First-principles data

compound	space group	case	method	remark	result	expt.
Hg2Cd4TeSSe4	Cm, No. 8	-	Stillinger-Weber (force field)	-	bulk modulus B_0 52 GPa	-
Cs2Na2OI2	I4/mmm, No. 139	-	DFT (LDA)	-	ε_∞ (isotropic average) 3.467; mean long-wavelength refractive index 1.862; Δn (n_e − n_o) 0.099	-
In4B2N4AsP	Cm, No. 8	-	TASK	doubtful: the gap is so narrow that the bands may be inverted	effective mass of electrons 0.09 m_0	-
CdLa3Y2	P4/mmm, No. 123	-	DFT-r2SCAN	-	lowest ω_opt(Γ) (< 0 if imaginary) 42.43 cm⁻¹	-
TiAuZn4	P6/mmm	on the lattice of ZrAuZn4	DFT-PBEsol	-	basal-plane ρ_e-ph at 300 K 34.01 μΩ cm; c-axis electron-phonon resistivity at 300 K 20.86 μΩ cm; λ_ep 0.479; conduction-electron mean free path at 300 K 4.560 nm	-
SrIn2I4	C2/m	-1.6% biaxial strain in the (010) plane	r²SCAN+rVV10	-	lattice parameter a 15.00 angstrom; lattice parameter b 4.803 angstrom; c 10.19 angstrom; calculated density 4.772 g/cm³; mean nearest-neighbour distance 3.218 angstrom; shortest I–X distance (X in the first shell) 3.211 angstrom	-
Sc2MnNiAu8	I4/mmm, No. 139	-	DFT-PBEsol	-	total magnetic moment per atom 0.30 μB/atom	-
AgCdSeF	P4/nmm, No. 129	-	N12	-	average DOS within approximately ±0.2 eV of the Fermi level 0.129 states/eV per atom; elastic tensor component C11 102.3 GPa; elastic tensor component C12 77.42 GPa; elastic tensor component C13 48.02 GPa; elastic tensor component C33 80.82 GPa; elastic tensor component C44 -9.13 GPa	-
IrGa2	Fm-3m, No. 225	-	SCAN	-	average volume per atom 16.5 Å³ per atom	IrGa2 (Cmcm): volume 15.32 Å³/atom (diffraction)
SrAlGaTe4	I222, No. 23	-	r²SCAN+D3(BJ)	-	effective mass of electrons 0.26 m_0	-
MnN	P-62m, No. 189	-	r²SCAN+SOC	-	calculated energy gap 0.00 eV	-
CrAl	Pm-3m, No. 221	-	AM05	not the ground state	total magnetic moment per atom 1.33 μB/atom	-